When CrO2Sn (P63/mmc) (+1.5% equibiaxial strain in (11-20), other strain components zero) is calculated with r²SCAN+rVV10, the mean density of states in a window of roughly ±0.2 eV centred on E_F is 0.102 states/eV per atom, the spin polarization near E_F is 5.27 %, the maximum local spin moment is 2.637 μB, the strain energy is 6.372 meV atom⁻¹ and the average in-plane normal stress (+ tensile, − compressive) is 5.100 GPa.
We ran DFT-r2SCAN on zinc-blende ZnS (F-43m) (+3% uniaxial strain along [110]) and found that its strain energy is 5.026 meV atom⁻¹ and its uniaxial stress (tension positive) is 2.771 GPa.
When Bi4SbSc5 (Immm) is calculated with PET-OMAD-S (machine-learned potential), the cell volume per atom is 25.8 Å3/atom.
When Hg2S4SeZn3 (R3m) is calculated with DFT-PBEsol, the computed band-gap energy is 0.30 eV.
We ran DFT-PBEsol on CN6Si2Y2 (Immm) and found that its cell volume per atom is 15.9 Å3/atom.
We ran DFT-PBEsol on Co4Cr3Zn (R-3m) and found that its frequency of the lowest Γ-point optical mode (negative values denote imaginary frequencies) is 129.0 1/cm.
When As2B3GaSb2 (Cm) (uniaxially strained by -1% along [010]) is calculated with DFT-PBEsol, the frequency of the lowest Γ-point optical mode (negative values denote imaginary frequencies) is 42.41 1/cm.
We ran DFT-r2SCAN on Mg6AuZn (I4/mmm) and found that its ρ_ab (phonon-limited, 300 K) is 7.235 uOhm cm, its phonon-limited resistivity along the c axis at room temperature is 7.843 uOhm cm, its λ is 0.390 and its 300 K electron mean free path is 14.19 nm.
When Br2ClIn2K (I4/mmm) is calculated with DFT-HSE06, the cell volume per atom is 36.1 Å3/atom.
We ran PBEsol+U+D3 on AlCu2GaO4 (P-3m1) and found that its computed lowest direct band-gap energy E_dir is 2.635 eV.
We ran DFT-r2SCAN on HfTaPd10 (C2/m) and found that its mean Ta–neighbor distance (12 nearest neighbors) is 2.761 Å and its mean Hf–neighbor distance (12 nearest neighbors) is 2.782 Å.
When CoNb2Ru (P4/mmm) is calculated with DFT-HSE06, the cell volume per atom is 14.7 Å3/atom.
We ran MGGAC on BaCu2Ni (R3m) and found that its mean density of states in a window of roughly ±0.2 eV centred on E_F is 0.548 states/eV per atom and its ⟨v_F⟩ is 4.848 10⁵ m/s.
We ran r²SCANh on AlSScSe3Zn (P1) and found that its computed band-gap energy is 3.10 eV.
We ran DFT-PBEsol on HfN (P-62m) and found that its cell volume per atom is 12.5 Å3/atom. In the lab, HfN (Fm-3m) shows a volume of 11.53 Å³/atom (diffraction).
When NbPd (P4/nmm) is calculated with DFT (LDA), the cell volume per atom is 15.8 Å3/atom.
When GaHf2Ni2Sb (I-42d) is calculated with DFT-HSE06, the computed band-gap energy is 0.56 eV.
When Al6As3GaP4 (R3m) (+2% equibiaxial strain in (11-20), other strain components zero) is calculated with DFT-HSE06, the computed band-gap energy is 1.97 eV.
When Cs2CaMgF6 (Fm-3m) is calculated with DFT (LDA), the cell volume per atom is 15.5 Å3/atom.
We ran DFT-r2SCAN on Co2In2Sr (I4/mmm) and found that its frequency of the lowest Γ-point optical mode (negative values denote imaginary frequencies) is 46.82 1/cm.
We ran SevenNet-l3i5 (machine-learned potential) on IrAlO4 (I41md) and found that its elastic constant C44 is 119.0 GPa, its isotropic Poisson ratio (VRH) is 0.310, its polycrystalline longitudinal sound velocity is 7.014 km/s, its polycrystalline transverse sound velocity is 3.681 km/s and its elastic-constant Debye temperature T_D is 566.8 K.
We ran PET-OMAD-S (machine-learned potential) on ZrCu2Zn (Fm-3m) and found that its cell volume per atom is 14.3 Å3/atom. In experiments on it, the volume is 14.75 Å³/atom (diffraction).
When Mo3NiRu2 (P-6m2) is calculated with PBEsol+SOC, the mean density of states in a window of roughly ±0.2 eV centred on E_F is 0.870 states/eV per atom.
We ran GAM on LaPb2 (I41/amd) and found that its mean density of states in a window of roughly ±0.2 eV centred on E_F is 1.097 states/eV per atom.